Compound & Symmetry & System & Functional & Mean atomic volume [Å³/atom] & expt. \\
\hline
manganese chromite & F-43m & - & PBEsol & 10 & MnCr2O4 (Fd-3m): volume 10.72 Å³/atom (diffraction) \\
BiSbSe2Te & R3m & - & r²SCAN+D3(BJ) & 30 & - \\
Al8AsP7 & Cm & - & GFN1-xTB (tight binding) & 21 & - \\
SnGeBi2Te5 & P1 & P1 order with 44% unlike pairs & PET-OMAD-S (machine-learned potential) & 32 & - \\
CdSiZn & P-6m2 & - & PBE & 19 & - \\
LaSi2Zn3 & P6/mmm & - & PET-MAD-S 1.6 (machine-learned potential) & 18 & - \\
Hg8S2Se3Te3 & Pm & - & Stillinger-Weber (force field) & 29 & - \\
Cr2PtSe2Te4 & P3m1 & - & rev-vdW-DF2 & 24 & - \\